- rock-salt MnO: r2SCAN+U+rVV10 volume per atom 10.8 A^3/atom; vs experiment: volume 10.96 Å³/atom (diffraction)
- intermetallic Cu$_{15}$ZnAl$_{4}$ (space group P4/mmm, tetragonal): r²SCAN volume per atom 12.0 A^3/atom
- La$_{2}$OBr$_{2}$ (space group P$\bar{3}$m1, trigonal): r2SCAN+rVV10 volume per atom 25.7 A^3/atom
- Cr$_{11}$Si$_{24}$S (space group F222, orthorhombic): r2SCANh volume per atom 11.7 A^3/atom
- indium rhodium selenide In$_{17}$RhSe$_{27}$ (space group P1, triclinic): r2SCAN+rVV10 volume per atom 26.1 A^3/atom
- Ca$_{2}$PN$_{3}$ (space group Cmc2$_{1}$, orthorhombic): r²SCAN volume per atom 13.8 A^3/atom
- lutetium oxide Lu$_{2}$O$_{3}$ (space group Ia$\bar{3}$, cubic): r2SCAN+rVV10 volume per atom 13.8 A^3/atom; vs experiment: volume 14.04 Å³/atom (diffraction)
- yttrium hafnium nitride Y$_{2}$Hf$_{2}$N$_{3}$ (space group C2/m, monoclinic): GGA-PBEsol volume per atom 14.8 A^3/atom
- intermetallic SrIrIn$_{2}$ (space group Cmcm, orthorhombic): r2SCAN+rVV10 volume per atom 23.8 A^3/atom
- strontium calcium vanadium oxide Sr$_{11}$CaV$_{24}$O$_{72}$ (space group Pm, monoclinic): r²SCAN volume per atom 12.4 A^3/atom
- calcium indium chloride Ca$_{2}$InCl$_{5}$ (space group P2$_{1}$/c, monoclinic): r2SCAN+rVV10 volume per atom 24.6 A^3/atom
- Sr16GeV7O32 (space group P-1): r2SCAN+U volume per atom 13.2 A^3/atom
- Pb$_{2}$SbI (space group R$\bar{3}$m, rhombohedral): r2SCAN+rVV10 volume per atom 35.6 A^3/atom
- intermetallic ThMgIn$_{2}$ (space group P4/mmm, tetragonal): r²SCAN volume per atom 26.0 A^3/atom
- ordered Sc$_{0.25}$Ga$_{0.75}$N (space group Cm, monoclinic): r²SCAN volume per atom 12.1 A^3/atom
- titanium indium carbide Ti$_{3}$InC (space group Cmcm, orthorhombic), ISPIN = 1: r²SCAN volume per atom 15.4 A^3/atom
- Cs2WO4 (space group Pnma): r²SCAN volume per atom 23.5 A^3/atom
- 2H-CuAlO$_{2}$: r²SCAN volume per atom 9.9 A^3/atom; vs experiment: volume 9.99 Å³/atom (diffraction)
- CsY3Cu2Te6 (space group C2/m): HSE volume per atom 33.3 A^3/atom
- BaAgTeF (space group P4/nmm, tetragonal): r2SCAN+rVV10 volume per atom 24.5 A^3/atom
- indium zirconium nitride InZr$_{6}$N$_{4}$ (space group Cmcm, orthorhombic): r²SCAN volume per atom 14.9 A^3/atom
- intermetallic Hf$_{4}$Al$_{3}$ (space group P6/mmm, hexagonal): r²SCAN volume per atom 19.1 A^3/atom
- GdO(NO$_{2}$) (space group Cmme, orthorhombic): r2SCAN+rVV10 volume per atom 13.8 A^3/atom
- β-V$_{2}$O$_{5}$: r2SCAN+D4 volume per atom 11.3 A^3/atom; vs experiment: V2O5 (Pmmn): volume 12.91 Å³/atom (diffraction)